First-principles data

Compound	Symmetry	Case	Functional	Remark	Calculated band gap [eV]	measured
triclinic CdZnMgO3	#1	-	SOGGA	-	0.84	-
TiGe3C4	P3m1	-	DFT (r2SCAN)	-	0.96	-
Pt3Al	P-6m2	on the lattice of Au3Al	hybrid DFT (HSE06)	-	0.00	-
CrSn4	Im-3m	-	HISS	-	0.00	-
monoclinic Al2Au2Se3Te	#5	-	DD-r2SCANH	-	2.10	-
monoclinic Cu2ScYTe4	#10	-	r2SCAN+D3(BJ)-ATM	-	0.34	-
cubic HgS (mercury sulfide)	#225	fixed PbS cell	r2SCAN-L	-	0.00	unstrained HgS (trigonal): band gap 2.0 eV (approximate value)
monoclinic GaLa2SbTe6	#8	fixed La2InSbTe6 cell	HSE06+D3(BJ)	doubtful: this method may have relaxed the cell to another structure than the given one	0.71	-
tetragonal AgEuSeF	#129	+2% uniaxial deformation along [110]	hybrid DFT (HSE06)	doubtful	1.25	unstrained AgEuSeF (P4/nmm): band gap 2.11 eV (powder, diffuse reflectance spectroscopy)
monoclinic MgPbBaO2Br2	#8	-	DFT (PBEsol)	-	2.70	-
hexagonal ZnLiHf	#187	fixed HfCuZn cell	hybrid DFT (HSE06)	-	0.00	-
tetragonal Cu2Mg2Ba	#139	-	hybrid DFT (HSE06)	-	0.00	-